Computed values

monoclinic Ru2As3P [Pm, #6]; r2SCAN; calculated band gap: 0.47 eV
orthorhombic ZnCu3O4 [Pmm2, #25]; rVV10 (remark: doubtful); energy of formation: -0.82 eV/atom
BaMgTl2Cl6 [R-3]; r2SCAN; static permittivity: 11.2
K3NaN4I2 [Cm]; PET-MAD-S 1.6 (machine-learned potential); volume: 27.0 Å³/atom
PtTeF2 [P21/m]; rVV10; hole mass (harmonic mean over directions): 0.903 m_e; shear modulus (Hill average): 21.53 GPa; Young's modulus (Hill average): 57.19 GPa; Poisson's ratio (Hill average): 0.328
monoclinic Li4Ag4SeS3 [Cm, #8]; M06; calculated band gap: 2.72 eV
orthorhombic Ag4Hg [Immm, #71]; r2SCAN; volume: 18.1 Å³/atom
tetragonal LaRuSn [P4/nmm, #129]; r2SCAN; resistivity times mean free path, ρλ (along c): 17.80 10⁻¹⁶ Ω m²
hexagonal KAlSi [P-6m2, #187]; LDA (remark: doubtful: the gap is so narrow that the bands may be inverted); mean electron mass: 0.29 m_e
tetragonal Mg2GeSiSb4 [I-4, #82]; r2SCAN; lowest optical phonon at the zone centre (negative if imaginary): 52.31 cm⁻¹
Cu2O [Pn-3m], +3% shear strain between [110] and [001]; HSE06; calculated band gap: 1.93 eV; vs expt.: unstrained Cu2O (Pn-3m): band gap = 2.17 eV (300 K, direct)
monoclinic LuInTa2O8 [Cm, #8]; SCAN+rVV10 (remark: doubtful: it includes the strain energy of another functional's geometry); energy of formation: -3.05 eV/atom
Hf2ZrC2 [R-3m]; HSE06; calculated band gap: 0.00 eV
trigonal In2GaNSb2 [P3m1, #156]; PBEsol; volume: 25.6 Å³/atom
Ag2SiS3 [Cc], -3% uniaxial strain along [010], other dimensions held; MS0; energy relative to the unstrained cell: 6.232 meV/atom; uniaxial stress, positive in tension: -3.090 GPa
trigonal KMgTeI [P3m1, #156]; HSE06 (remark: doubtful: it includes the strain energy of another functional's geometry); energy of formation: -1.27 eV/atom
tetragonal indium sulfide [I41md, #109]; HSE06; volume: 31.2 Å³/atom; vs expt.: In2S3 (R-3c): volume = 21.83 Å³/atom (diffraction)
zinc-blende GeC [F-43m]; r2SCAN; Poisson's ratio (Hill average): 0.168; longitudinal speed of sound in a polycrystal: 8.294 km/s; transverse speed of sound in a polycrystal: 5.238 km/s; elastic Debye temperature: 750.8 K
rhombohedral SiGe7 [R3, #146]; r2SCAN; calculated band gap: 0.00 eV
cubic Sc3ZnS [Pm-3m, #221]; PBEsol; bulk modulus: 80 GPa
CdZn2SeS2 [Cc]; PET-MAD-S 1.6 (machine-learned potential); volume: 22.4 Å³/atom
K3Na3SbAs2H3 [R3]; SOGGA; mean electron mass: 0.19 m_e
trigonal RbAgZrF6 [P312, #149]; TASK; mean electron mass: 1.50 m_e
tetragonal KAgC2 [P4/mmm, #123], -0.75% biaxial strain in the (110) plane; rMS-RPBEl; energy relative to the unstrained cell: 1.445 meV/atom; mean in-plane stress, positive in tension: -1.111 GPa
monoclinic TlInCl2F4 [C2/m, #12]; r2SCAN; volume: 18.1 Å³/atom
tetragonal IrRh2Al3 [P4/mmm, #123]; r2SCAN; density: 9.991 g/cm³; mean distance to the nearest neighbour: 2.579 Å; lattice constant a: 2.981 Å; lattice constant c: 8.956 Å; mean distance from the Ir site to its 8 nearest neighbours: 2.595 Å
WC-type niobium nitride, -1% biaxial strain in the (10-10) plane; HSE06; density of states within about 0.2 eV of the Fermi level: 0.032 states/eV per atom
rhombohedral tin triphosphide [R-3m, #166]; SevenNet-l3i5 (machine-learned potential); energy of formation: -0.03 eV/atom
monoclinic Sc4Ge2Br3Cl [Cm, #8], on the lattice of Y4Ge2Br3Cl; HSE06+D3(BJ); calculated smallest direct gap: 0.885 eV
tetragonal LaCo2Ge2 [I4/mmm, #139]; HSE06; volume: 16.8 Å³/atom
trigonal Pb4Bi [P-3m1, #164]; r2SCAN; volume: 31.3 Å³/atom
stannite Cu2CdSnTe4; revPBE0; calculated band gap: 1.38 eV